DFT results

Q: What does r2SCAN give for LiBO2 in I-42d?
A: The bulk modulus B0 is 172 GPa.

Task: estimate the r2SCAN result for GaPdLi2 in F-43m.
Answer: magnetic moment per atom 0.00 μB/atom

Task: estimate the HSE06 result for Al4Si2C5 in P2_1/c.
Answer: calculated smallest valence-to-conduction band separation at the same k-point 2.35 eV

Task: estimate the r2SCAN+U result for ScMnSm2O6 in P2_1/c (remark: 4f moments left out).
Answer: magnetic moment per atom 0.00 μB/atom

Q: What does r2SCAN+rVV10 give for W2SeS3 in Cmce?
A: The ρ_calc is 8.00 g cm⁻³, the energy relative to the most stable decomposition products is 0 meV per atom and the E_coh is 5.61 eV atom⁻¹.

Task: estimate the PBEsol result for TiZrSi(110) surface in I4/mmm.
Answer: E_surf 2.21 J/m^2

Q: What does r2SCAN give for MgLi2Si2Te2Se4 in P1?
A: The magnetic moment per atom is 0.00 μB/atom.

Q: What does r2SCAN+rVV10 give for NiNdSi(001) surface in P4/nmm (spin-unpolarized)?
A: The E_surf is 0.72 J/m^2.

Q: What does r2SCANh give for Cd6Cs4OS7 in P1?
A: The magnetic moment per atom is 0.00 μB/atom.

Q: What does r2SCAN+rVV10 give for AlRbCl4 in Pnma?
A: The formation energy is -2.10 eV atom⁻¹.

Q: What does r2SCAN+D4 give for monoclinic BiLaOS2?
A: The energy relative to the most stable decomposition products is -5 meV per atom.

Q: What does r2SCAN+U give for tetragonal Cr2CuO4 in I4_1/amd?
A: The bulk modulus B0 is 189 GPa.
In the lab, it shows a bulk modulus of 152 GPa (powder, 300 K, diamond-cell X-ray diffraction in helium).

Q: What does HSE06 give for InAuSe2 in R-3m?
A: The calculated band-gap energy is 0.74 eV.

Q: What does HSE06 give for Na4Ag2MnCl8 in C2/m?
A: The calculated band-gap energy is 4.59 eV.

Q: What does r2SCAN give for MgAg2O4 in I4_1/a?
A: The calculated band-gap energy is 1.35 eV.

Q: What does r2SCAN+U+rVV10 give for Ti2Cs2O5 in C2/m?
A: The rigidity modulus is 33 GPa and the Young's modulus of elasticity is 85 GPa.

Task: estimate the r2SCAN result for Nb2SrSe4(010) surface in Pmmn.
Answer: ionization energy 1.47 eV

Q: What does HSEsol give for Mg11InSe8S4 in P1 (no spin)?
A: The calculated band-gap energy is 1.45 eV.

Q: What does r2SCAN give for Al18Ir4Ba2H in Amm2 (spin-unpolarized)?
A: The formation energy is -0.60 eV atom⁻¹.

Q: What does PBE0 give for TaLi3O4 in Pmn2_1?
A: The calculated smallest valence-to-conduction band separation at the same k-point is 7.96 eV, the ρ_calc is 4.90 g cm⁻³ and the energy relative to the most stable decomposition products is 32 meV per atom.
Experiment gives TaLi3O4 (alloy, Fm-3m) a smallest direct gap of 4.95 eV (diffuse reflectance).

Task: estimate the HSE06 result for AcWN3 in R3c.
Answer: calculated smallest valence-to-conduction band separation at the same k-point 1.91 eV

Q: What does r2SCAN give for In14Ge6SeS28(011) surface in P-1?
A: The E_surf is 0.21 J/m^2.

Task: estimate the HSE06 result for In6KSbAs4Te2 in P-4m2.
Answer: calculated band-gap energy 0.50 eV

Task: estimate the r2SCAN+U result for MgV2Si4O11HF in P1.
Answer: magnetic moment per atom 0.00 μB/atom